First-principles data

Formula & Symmetry & System & Functional & Remark & Result & lab value \\
\hline
AgLaSb & P-6m2 & - & revTPSS & doubtful: it includes the strain energy of another functional's geometry & enthalpy of formation -0.8 eV/atom & - \\
ZnPt2Ga & I4/mmm & - & HSE & - & calculated energy gap 0.0 eV & - \\
ZrIrCuAl & F-43m & - & LDA & - & electronic DOS in a window of about ±0.2 eV centered on the Fermi energy 0.707 states/eV per atom; Fermi-surface average of v$_{F}$ 3.412 10⁵ m/s & - \\
Mn3N & P-6m2 & - & LDA & - & enthalpy of formation -0.5 eV/atom & Mn3N (phase not stated): formation enthalpy -31.2 kcal/mol (298 K) \\
ordered FrAu$_{3}$Se$_{0.5}$S$_{1.5}$ & Cm & - & HSE & - & calculated energy gap 2.5 eV & - \\
BiBrCa$_{2}$ & R-3m & - & GGA-PBEsol & - & calculated energy gap 0.5 eV & - \\
SbSc$_{2}$Sn & R-3m & fixed Sc$_{2}$SnAs cell & r²SCAN & without LO-TO splitting & highest phonon wavenumber at q = 0 (without LO–TO splitting) 289 cm⁻¹ & - \\
Al$_{6}$BInN$_{8}$ & P3m1 & - & PET-MAD-S 1.6 (machine-learned potential) & - & elastic constant C$_{44}$ 89.85 GPa; VRH Poisson's ratio 0.325; theoretical Vickers hardness (H$_{v}$, empirical model) 11.55 GPa; longitudinal sound speed in the polycrystalline material 8.638 km/s; S-wave velocity of the polycrystalline material 4.396 km/s; Debye temperature from elastic wave velocities 670.3 K & - \\
N$_{2}$O$_{2}$S$_{3}$ & C2/c & pressurized to 6 GPa & HSE06+D3(BJ) & - & calculated lowest direct bandgap 1.917 eV & - \\
CuMo$_{2}$Nb & P4/mmm & - & GGA-PBEsol & - & minimum optical phonon frequency ω$_{min}$ at the Γ point (imaginary modes negative) 174.7 cm⁻¹ & - \\
LaInF6 & Fm-3m & - & GGA-PBEsol & - & V/N 21 Å³/atom & - \\
SiO$_{2}$ (silica) & C222$_{1}$ & - & DD-r2SCANH & - & calculated lowest direct bandgap 10.57 eV & SiO2 (P42/mnm): optical gap 8.75 eV (single crystal, 290 K, optical absorption threshold) \\
ordered GeS$_{0.2}$Se$_{0.2}$Te$_{0.6}$ & Cm & - & PET-MAD-S 1.6 (machine-learned potential) & - & enthalpy of formation -0.1 eV/atom & - \\
tetragonal potassium niobate & - & under uniaxial strain of -4.5% in the [001] direction, other dimensions fixed & LDA & - & calculated energy gap 1.5 eV & - \\
C$_{3}$NbTaV$_{2}$ & R3m & - & rev-vdW-DF2 & - & electronic DOS in a window of about ±0.2 eV centered on the Fermi energy 0.531 states/eV per atom & - \\
Cu$_{2}$GeSSe$_{2}$ & Cmc2$_{1}$ & - & PET-OMat-S (machine-learned potential) & - & enthalpy of formation -0.3 eV/atom & - \\
L12 Pt3In & Pm-3m & - & LDA & - & V/N 16 Å³/atom & volume 15.86 Å³/atom (diffraction) \\
TaP (tantalum phosphide) & I4$_{1}$md & biaxially strained by +1.6% in the (001) plane, cell otherwise fixed & GGA-PBEsol & - & minimum optical phonon frequency ω$_{min}$ at the Γ point (imaginary modes negative) 137.9 cm⁻¹ & - \\
corundum vanadium sesquioxide & - & ε$_{biax}$ = +2% in the (11-20) plane & optB88-vdW & - & electronic DOS in a window of about ±0.2 eV centered on the Fermi energy 0.311 states/eV per atom; spin polarization near the Fermi level 18.80 %; maximum atom-resolved spin moment 1.037 Bohr magnetons & unstrained V2O3 (R-3c): ordered moment 1.2 μB (for V) \\
ordered La$_{3}$Sn$_{0.5}$Si$_{0.5}$C & Fm-3m & - & PET-MAD-S 1.6 (machine-learned potential) & - & enthalpy of formation -0.5 eV/atom & - \\
NiSi (nickel monosilicide) & Pmmn & - & HSE & - & electronic DOS in a window of about ±0.2 eV centered on the Fermi energy 0.202 states/eV per atom; Fermi-surface average of v$_{F}$ 7.481 10⁵ m/s & - \\
ordered Sn$_{0.2}$Ge$_{0.8}$Se$_{0.8}$Te$_{0.2}$ & R3m & - & HSE & - & enthalpy of formation -0.2 eV/atom & - \\
Be$_{3}$Se$_{3}$TeZn & Pm & - & GGA-PBEsol & - & enthalpy of formation -0.6 eV/atom & - \\
BaO$_{6}$PdSrZr & F-43m & - & LDA & doubtful & harmonic average of the effective mass of holes over crystal directions 2.089 m₀ & - \\